crystal & symmetry & case & theory & result & experimental value \\
\hline
2H-AlP & - & - & DFT (PBE) & density ρ 2.299 g/cc; mean nearest-neighbor separation 2.384 Å; lattice parameter a 3.890 Å; unit cell dimension c 6.386 Å; shortest interatomic distance involving Al 2.384 Å & AlP (F-43m): density 2.38 g/cm³ (298 K) \\
Ta$_{2}$O$_{5}$ & No. 65 & P2/m starting geometry & DFT-LDA & density ρ 7.705 g/cc; mean nearest-neighbor separation 1.927 Å; lattice parameter a 3.822 Å; lattice parameter b 12.95 Å; unit cell dimension c 3.849 Å; shortest interatomic distance involving Ta 1.895 Å & Ta2O5 (phase not stated): density 8.2 g/cm³ (printed as specific gravity) \\
In$_{3}$B$_{5}$N$_{8}$ & No. 25 & - & rev-vdW-DF2 & density ρ 4.575 g/cc; mean nearest-neighbor separation 1.545 Å; lattice parameter a 5.514 Å; lattice parameter b 6.045 Å; unit cell dimension c 5.559 Å; mean distance d$_{avg}$ of the 3 nearest atoms from the In site 2.033 Å & - \\
TiGeO$_{4}$ & No. 186 & - & DFT (PBEsol) & density ρ 2.256 g/cc; mean nearest-neighbor separation 1.748 Å; lattice parameter a 5.771 Å; unit cell dimension c 9.416 Å; mean distance d$_{avg}$ of the 4 nearest atoms from the Ge site 1.738 Å & - \\
B1 AgCl & - & ε_[001] = +0.8%, uniaxial & DFT (PBE) & density ρ 5.396 g/cc; mean nearest-neighbor separation 2.794 Å; shortest center-to-vertex distance in the Ag coordination polyhedron 2.794 Å; distance from Ag to its farthest first-shell neighbor 2.825 Å; avg. transverse strain ε$_{T}$ -0.320 % & unstrained AgCl (face centered cubic, Fm-3m): density 5.56 g/cm³ \\
KWN2F & P4/mmm & - & r2SCAN meta-GGA & density ρ 6.800 g/cc; mean nearest-neighbor separation 2.163 Å; lattice parameter a 3.937 Å; unit cell dimension c 4.254 Å; mean distance d$_{avg}$ of the 12 nearest atoms from the K site 2.860 Å & - \\
NbW & No. 166 & - & DFT (PBE) & density ρ 13.12 g/cc; mean nearest-neighbor separation 2.819 Å; lattice parameter a 2.819 Å; unit cell dimension c 15.27 Å; shortest interatomic distance involving W 2.819 Å & - \\
TiVO$_{4}$ & No. 119 & - & DFT (PBE) & density ρ 3.984 g/cc; mean nearest-neighbor separation 1.927 Å; lattice parameter a 3.767 Å; unit cell dimension c 9.565 Å; mean distance d$_{avg}$ of the 6 nearest atoms from the V site 1.930 Å & - \\
SnS & No. 194 & - & r²SCAN+rVV10 & density ρ 5.124 g/cc; mean nearest-neighbor separation 2.913 Å; lattice parameter a 3.929 Å; unit cell dimension c 7.310 Å; shortest interatomic distance involving Sn 2.913 Å & SnS (herzenbergite, Pnma): density 5.22 g/cm³ \\
CaF2-type NiSi$_{2}$ & - & ε_[001] = -2.4%, uniaxial & DFT-LDA & density ρ 4.971 g/cc; mean nearest-neighbor separation 2.319 Å; shortest center-to-vertex distance in the Ni coordination polyhedron 2.319 Å; distance from Ni to its farthest first-shell neighbor 2.319 Å; avg. transverse strain ε$_{T}$ 0.990 % & unstrained NiSi2 (Fm-3m): density 4.83 g/cm³ \\
Sr$_{4}$As$_{2}$O & No. 139 & - & r2SCAN meta-GGA & density ρ 4.442 g/cc; mean nearest-neighbor separation 2.743 Å; lattice parameter a 4.857 Å; unit cell dimension c 16.36 Å; mean distance d$_{avg}$ of the 9 nearest atoms from the As site 3.361 Å & a = 4.831 Å \\
PdFe$_{2}$ & No. 164 & - & DFT (PBEsol) & density ρ 9.489 g/cc; mean nearest-neighbor separation 2.583 Å; lattice parameter a 2.629 Å; unit cell dimension c 6.378 Å; mean distance d$_{avg}$ of the 12 nearest atoms from the Fe site 2.614 Å & - \\